First-principles data

r2SCAN meta-GGA gives Ni6GeSi2 (P-6) a volume of 11.1 Å³ per atom.
DFT-LDA gives Ti2ZrO (Cmmm) a volume of 14.0 Å³ per atom.
r2SCAN meta-GGA predicts that ordered HgS0.25Se0.25Te0.5 (P-42m) has a volume of 31.5 Å³ per atom.
vdW-DF2 gives GeSi4C4Sn (I-4) (+1.5% uniaxial strain along [001]) a volume of 14.2 Å³ per atom.
DFT (PBEsol) gives V2ZnO6 (Amm2) (biaxial ε∥ = +2%, (001) plane) a volume of 15.1 Å³ per atom. In the lab, unstrained V2ZnO6 (C2) shows a volume of 11.07 Å³/atom (diffraction).
r2SCAN meta-GGA gives Fe4MnSc (F-43m) a volume of 14.0 Å³ per atom.
GFN1-xTB (tight binding) gives hexagonal diamond Si (+1% [0001] uniaxial strain) a volume of 22.2 Å³ per atom. In the lab, unstrained Si (Fd-3m) shows a volume of 20.02 Å³/atom (diffraction).
DFT (PBEsol) predicts that CuNbTi (P4/nmm) has a volume of 15.1 Å³ per atom.
HSE06 hybrid DFT gives Hf2Ge (I4/mcm) (-2% biaxial strain in the (001) plane) a volume of 18.9 Å³ per atom.
r2SCAN meta-GGA predicts that NiAs-type BaO (P6_3/mmc) has a volume of 20.5 Å³ per atom.
PET-MAD-S 1.6+D3(BJ) (machine-learned potential) gives Ag4NaCl5 (I4/mmm) (+1.5% [001] uniaxial strain) a volume of 21.2 Å³ per atom.
DFT (PBEsol) predicts that Sn4InCa (C2/m) has a volume of 26.7 Å³ per atom.